Simulation summary

- vacancy-ordered double perovskite rubidium hexaiodoplatinate: r²SCAN calculated VBM–CBM gap 0.61 eV [measured: band gap 1.33 eV (powder)]
- GeBiInTe4, sheet, -1% biaxial strain in its plane: PBE0 calculated VBM–CBM gap 1.34 eV
- BaSrNF (space group R3m, no. 160): PBE+SOC (remark: doubtful) hole effective mass (harmonic mean over directions) 4.243 m_0
- fcc copper: LDA electronic DOS in a window of about ±0.2 eV centered on the Fermi energy 0.286 states/eV per atom, mean Fermi speed 11.21 10⁵ m/s, isotropic shear modulus μ (Hill approximation) 62.81 GPa, VRH Young's modulus 169.4 GPa, C11 228.8 GPa, C12 164.4 GPa [measured: shear modulus 45 GPa (approximate), Young's modulus 120 GPa (hard drawn), C11 168.4 GPa (single crystal, 300 K), C12 122 GPa (cubic, 298 K)]